## FeSi-type RuSi
DFT-HSE06 results
V/N: 12.8 Å³ per atom

## Mo5CoPd3Pt (Pmm2, #25)
MACE-MPA-0 (machine-learned potential) results
V/N: 14.9 Å³ per atom

## Ti6PtIn (Pm-3, #200), at 6 GPa
rev-vdW-DF2 results
V/N: 16.0 Å³ per atom

## C16H14IN3Se2 (P1, #1)
r²SCAN+D3(BJ) results
V/N: 11.7 Å³ per atom

## Pb4Fe3O8Cl (P4/mmm, #123), at 3 GPa
MACE-MPA-0 (machine-learned potential) results
V/N: 14.9 Å³ per atom
expt.: Pb4Fe3O8Cl (P4mm) at ambient pressure: volume = 14.70 Å³/atom (diffraction)

## MgSnO2 (I4mm, #107)
r²SCAN+D3(BJ) results
V/N: 16.7 Å³ per atom

## Ni3In2Bi (P6/mmm), P6/mmm order with 67% unlike pairs
MACE-MPA-0 (machine-learned potential) results
V/N: 18.1 Å³ per atom

## SiS2 (C2/c)
MACE-MPA-0 (machine-learned potential) results
V/N: 23.0 Å³ per atom
expt.: SiS2 (I-42d): volume = 21.34 Å³/atom (diffraction)